Compound  Symmetry  System  Method  Remark  Result  measured
Ruddlesden–Popper Sr3Ti2O7  I4/mmm  -  GGA-PBE  -  lattice constant a 3.935 Å; lattice constant c 20.47 Å  a = 3.902, c = 20.371 Å (powder, X-ray diffraction)
cubic Li3TlTe3  Pm-3m  substitutional Mg impurity at the Tl site (MgTl), substituted fraction x = 1/8  r2SCAN+rVV10  doubtful  density of states within about 0.4 eV of the Fermi level 0.368 states/eV per atom  -
cubic copper cobalt sulfide  Fd-3m  substitutional P impurity at the S site (PS), 6.25% P substitution  GGA-PBE  -  density of states within about 0.4 eV of the Fermi level 0.489 states/eV per atom  -
MnP-type PdGe  Pnma  (010) surface, 3.6 Å film  SevenNet-l3i5 (machine-learned potential)  -  surface energy 0.6 J/m²  -
NiCu  P-6m2  -  GGA-PBEsol  -  lattice constant a 2.465 Å; lattice constant c 4.094 Å; density 9.427 g/cm³; mean distance to the nearest neighbour 2.465 Å; shortest distance between two atoms 2.465 Å  -
tetragonal NaZnAs  P4/nmm  neutral Zn interstitial (Zn_i), pure-element reservoirs, 24-atom supercell  r²SCAN  -  formation energy 2.6 eV  -
tetragonal TaNbRu6  P4/mmm  substitutional Ir impurity at the Ru site (IrRu) (next to 8 Ru and 4 Ta), substituted fraction x = 1/24  r²SCAN  -  density of states within about 0.4 eV of the Fermi level 1.052 states/eV per atom  -
tetragonal CoAgCu(110)  I4mm  thickness t = 5.5 Å  PW91  -  work function 4.3 eV  -